DFT results

compound & space group & case & functional & volume [Å³/atom] & expt. \\
\hline
Cu$_3$CsSSe & P3m1 & - & HSE03 & 30.1 & - \\
Cu$_5$Ag & P4/mmm & -1.5% strain applied along the [110] axis & r2SCAN meta-GGA & 12.4 & - \\
InAu & P2$_1$/m & - & rev-vdW-DF2 & 21.3 & - \\
IrCoGe$_2$ & Pmn2$_1$ & - & r2SCAN meta-GGA & 14.5 & - \\
gamma-MgH$_2$ & Pbcn & Pbcn before structural optimization & DFT (PBEsol) & 9.8 & MgH2 (P42/mnm): volume 10.27 Å³/atom (diffraction) \\
AuIn5 & P4/mmm & - & DFT (PBEsol) & 23.8 & - \\
Ir$_2$CaBaGe$_6$ & Amm2 & P = 6 GPa & r2SCAN meta-GGA & 19.3 & - \\
La2O & P63mc & - & DFT (PBEsol) & 24.5 & - \\